Calculated properties

With DFT-PBEsol, we obtain for Ca3Au2Zn2Sb4 [P-3m1] (-1.2% (0001) biaxial strain) a volume of 24.6 Å3/atom.

Calculations on Mn2Co4GeSb [P4/mmm] with DFT-PBEsol yield a formation energy from the elements of -0.17 eV atom⁻¹.

With rVV10, we obtain for C2CdN2 [P42/mnm] a volume of 19.4 Å3/atom.

Calculations on Nb4GaC3 [P63/mmc] (-1.6% (0001) biaxial strain) with DFT-r2SCAN yield a volume of 12.6 Å3/atom.

With PET-OMat-S (machine-learned potential), we obtain for W2Mo5Co [Pmmm] a bulk modulus B of 240 GPa.

With DFT (LDA), we obtain for ordered GeSe0.5Te0.5 [Cm] (+1.5% (001) biaxial strain) a strain energy of 2.559 meV atom⁻¹ and a half-trace of the in-plane stress tensor (compression negative) of 1.223 GPa.

Calculations on Ba2OsN2 [I4/mmm] with DFT-HSE06 yield a volume of 22.8 Å3/atom.

With DFT-PBEsol, we obtain for Cu3Au-type Sc3In a bulk modulus B of 66 GPa.

Calculations on WCo3 [Pm-3n] with DFT-PBEsol yield an elastic stiffness coefficient c44 of 46.36 GPa, a maximum local spin moment of 0.963 μ_B, a polycrystalline Poisson's ratio ν (Hill average) of 0.378, an aggregate compressional wave velocity VP of 5.427 km/s, an isotropic aggregate VS of 2.403 km/s and a ΘD (elastic) of 356.3 K.

Calculations on In2TaNbO8 [P2] (-2.4% biaxial strain in the (010) plane) with HSE06@PBE yield a theoretical electronic band gap of 5.40 eV.

With PET-MAD-S 1.6 (machine-learned potential), we obtain for Ta3TiC2Ge2 [P3m1] a bulk modulus B of 178 GPa.

Calculations on HfFe2Al [Fm-3m] with MN15-L yield a D(E) averaged from about 0.2 eV below to about 0.2 eV above EF of 0.856 states/eV per atom, a Fermi-surface average of vF of 2.876 10⁵ m/s, a spin polarization ratio near the Fermi energy of -40.79 % and a maximum local spin moment of 2.665 μ_B.

With DFT-PBEsol, we obtain for Au2In2Sb [P-3m1] a volume of 23.5 Å3/atom.

With DFT-PBEsol, we obtain for MAX-phase Mo2GaC (uniaxial strain ε = -0.75% along [11-20]) a volume of 13.0 Å3/atom.

With MN15-L, we obtain for Nb4ZnAlC2 [P-6m2] a reflectivity R(λ = 589 nm) of 42.66 %, a refractive index at 589 nm of 3.172, an imaginary part of the refractive index at 589 nm of 2.173, a refractive index at 193 nm of 2.173 and an imaginary part of the refractive index at 193 nm of 2.217.

With DFT-PBEsol, we obtain for ordered Hf0.5Ti0.5O2 [Pc] a ⟨d⟩ from the Ti site to its 7 NNs of 2.115 Å.

Calculations on Zn7CuO8 [P4/mmm] ((110) in-plane biaxial strain of +2%, no out-of-plane cell relaxation) with SevenNet-l3i5 (machine-learned potential) yield a strain energy of 9.301 meV atom⁻¹ and a half-trace of the in-plane stress tensor (compression negative) of 7.174 GPa.

With MVS, we obtain for WMo2Si2C5 [P3m1] a D(E) averaged from about 0.2 eV below to about 0.2 eV above EF of 0.492 states/eV per atom.

Calculations on Zr2MnIn [P4/mmm] with PET-OMat-S (machine-learned potential) (remark: without LO-TO splitting) yield a maximum zone-center phonon frequency (no LO-TO splitting) of 223 1/cm.

Calculations on C4H10N2O4 [P212121] ((001) in-plane biaxial strain of -1.5%, no out-of-plane cell relaxation) with r2SCAN+D3(BJ) yield a theoretical direct band gap of 5.396 eV. Experimentally, unstrained C4H10N2O4 (P212121) has an optical gap of 5.1 eV (single crystal, UV-vis absorbance and diffuse reflectance edge).

With rMS-RPBEl, we obtain for cubic strontium molybdate(IV) a D(E) averaged from about 0.2 eV below to about 0.2 eV above EF of 0.375 states/eV per atom.

With GW (G0W0 from r2SCAN), we obtain for C4H5NO3 [P212121] a theoretical direct band gap of 7.556 eV.

Calculations on γ-copper(I) bromide [F-43m] with DFT-PBEsol yield a modulus of rigidity (Hill average) of 12.05 GPa, a Hill-averaged Young's modulus of 33.66 GPa, an elastic stiffness coefficient c11 of 63.13 GPa, an elastic stiffness coefficient c12 of 49.87 GPa and an elastic stiffness coefficient c44 of 17.96 GPa. In the lab, it shows a C11 of 43.5 GPa, a C12 of 34.9 GPa and a C44 of 14.7 GPa.

Calculations on ordered Hf0.75Ti0.25Se2 [R-3m] (at 6 GPa) with vdW-DF2 yield a D(E) averaged from about 0.4 eV below to about 0.4 eV above EF of 0.196 states/eV per atom.

With DFT-r2SCAN, we obtain for Rb2PbSe2 [Ibam] a volume of 40.0 Å3/atom.

Calculations on Pb2Zr3O8 [C2/m] with HSE06+BSE yield a BSE refractive index at 589 nm of 2.307.

Calculations on Ir7Hg [Fm-3m] (with the lattice vectors of Ir7In) with DFT (LDA) (remark: doubtful) yield a D(E) averaged from about 0.2 eV below to about 0.2 eV above EF of 1.048 states/eV per atom.

Calculations on Mn3FeAl4 [P4/mmm] (uniaxial strain ε = -3% along [001]) with PET-OMat-S (machine-learned potential) (remark: doubtful: it relaxed to a cell whose proportions differ from the given one's by over 8%) yield a volume of 12.8 Å3/atom.

Calculations on Hf5Ta [P-62m] with PET-OMAD-S (machine-learned potential) yield a formation energy from the elements of 0.07 eV atom⁻¹.

With DFT (LDA), we obtain for CsRbSn2O3 [R-3m] (remark: doubtful: it includes the strain energy of another functional's geometry) a formation energy from the elements of -1.62 eV atom⁻¹.

With DFT-r2SCAN, we obtain for Ag2HgSnSTe3 [Cm] a volume of 31.3 Å3/atom.

With DFT (LDA), we obtain for C15Bi2O15W3 [P-1] a volume of 15.0 Å3/atom. Measurements on C15Bi2O15W3 (P-1) find a volume of 17.61 Å³/atom (diffraction).